* TiHf₃S₈ in No. 10, same cell size and shape as Hf₃ZrS₈: GLLB-SC directionally averaged hole effective mass (harmonic mean) 0.779 m0
* InScYN₃ in No. 156: RPBE (remark: doubtful) directionally averaged hole effective mass (harmonic mean) 0.434 m0
* CdMg₂PAs in No. 156: PBEsol (remark: doubtful: the k-points may have missed a band edge, or a crossing of bands) calculated band-gap energy 0.5 eV
* AlInAsSb in No. 6, same cell size and shape as GaAlAsSb: B3LYP calculated band-gap energy 1.2 eV
* Na4LiH5 in I4/mmm: PBE atomic volume 13 Å³/atom
* TiPbO₃ in No. 140, at a pressure of 8 GPa: PET-OMAD-S (machine-learned potential) atomic volume 12 Å³/atom [expt.: TiPbO3 (P4mm) at ambient pressure: volume = 12.67 Å³/atom (158 K, diffraction)]
* rock-salt PbSe in Fm-3m: PBE calculated band-gap energy 0.3 eV [expt.: band gap = 0.27 eV (cubic, 300 K)]
* NiFe₂Ru in No. 123, uniaxially strained by +3% along [001], zero transverse strain: RPBE magnetic moment per atom 1.5 μB per atom
* NbTaAl₂O₈ in No. 8, +1.5% (001) biaxial strain: mBJ calculated smallest direct gap 4.455 eV
* 14H-SiC in No. 156, +1.5% (10-10) biaxial strain: PBE (remark: doubtful) energy relative to the unstrained structure 7.576 meV per atom
* Mn₂SrBaO₆ in No. 187, -1.2% [1-100] uniaxial strain: LDA+U (remark: not the ground state) magnetic moment per atom 0.6 μB per atom
* LiNaSiH₆ in No. 216, +1% [111] uniaxial strain: HSE06@PBE calculated band-gap energy 2.5 eV
* Zr₂CN in No. 123: r²SCAN incompressibility 249 GPa
* NbZrPb₂O₆ in No. 123: r²SCAN atomic volume 14 Å³/atom
* WTe₂, freestanding sheet, biaxially strained in plane by -1%: optB86b-vdW VBM depth below vacuum 4.8 eV
* TaBa₂ScO₆ in No. 123, P4/mmm-type order, 67% pairs of dissimilar atoms: LDA (remark: doubtful: it includes the strain energy of another functional's geometry) formation energy -3.5 eV per atom
* Fe2Co3Ni3 in P-4m2: PBEsol electronic DOS in a window of about ±0.2 eV centered on the Fermi energy 0.756 states/eV per atom, spin polarization near E_F -54.43 %, largest local spin magnetic moment μ_spin 2.680 Bohr magnetons
* PtNi3 in R-3m, no spin: LDA (remark: doubtful: it includes the strain energy of another functional's geometry) energy with respect to the ferromagnetically initialized state 44.41 meV per Ni atom
* MoWS₄ in No. 164, +1.5% biaxial strain in (0001), no Poisson relaxation: PBE+D3(BJ) mean nearest-neighbour distance 2.414 Å, shortest W–X distance (X in the first shell) 2.417 Å, longest W bond length in the first coordination shell 2.418 Å
* Tl2BrI in P4/mmm: PBE (remark: doubtful) directionally averaged hole effective mass (harmonic mean) 0.688 m0
* Nb₂TaC₃ in No. 71, same cell size and shape as TaNb₂N₃: PBE electronic DOS in a window of about ±0.2 eV centered on the Fermi energy 0.323 states/eV per atom
* HfTaCSi in R3m: SevenNet-0 (machine-learned potential) lowest zone-centre optic mode frequency (negative when imaginary) 116.6 cm^-1
* delafossite AlCuO₂ in No. 166: PBE (remark: without LO-TO splitting) highest phonon wavenumber at q = 0 (without LO–TO splitting) 731 cm^-1 [expt.: highest zone-centre phonon = 773 cm⁻¹ (delafossite 3R, powder, 300 K, Raman spectroscopy)]
* HfGeO4 in Cmmm: PBE average electron effective mass 0.32 m0
* CrWO₆ in No. 38: optB88-vdW calculated smallest direct gap 1.831 eV
* hexagonal WC: r²SCAN lowest zone-centre optic mode frequency (negative when imaginary) 566.5 cm^-1
* FeI₃O₉ in No. 173, uniaxially strained by +2.4% along [0001], zero transverse strain: SevenNet-0 (machine-learned potential) (remark: not the ground state) energy relative to the unstrained structure 0.815 meV per atom, applied uniaxial stress (σ > 0 for tension) 0.626 GPa
* K6TaNbO16 in C2, -2% biaxial strain in the (001) plane: MACE-MPA-0+D3(BJ) (machine-learned potential) energy relative to the unstrained structure 2.511 meV per atom, mean in-plane stress σ_∥ (positive = tensile) -1.317 GPa
* Sn₈CuPd in No. 21, -1.2% [100] uniaxial strain: PBE longest Cu bond length in the first coordination shell 2.812 Å, average transverse strain 0.431 %
* sarcopside-type Ni₃P₂O₈ in No. 14, uniaxially strained by +3% along [010], zero transverse strain: PBEsol largest local spin magnetic moment μ_spin 1.619 Bohr magnetons, energy relative to the unstrained structure 5.874 meV per atom, applied uniaxial stress (σ > 0 for tension) 6.488 GPa
* Pb₂Pd in No. 140, -1% (001) biaxial strain: PBEsol atomic volume 23 Å³/atom [expt.: unstrained Pb2Pd (I4/mcm): volume = 22.95 Å³/atom (diffraction)]
* 2H-WSe2 in P63/mmc, +2% uniaxial strain along [11-20]: LDA energy relative to the unstrained structure 4.715 meV per atom, applied uniaxial stress (σ > 0 for tension) 3.768 GPa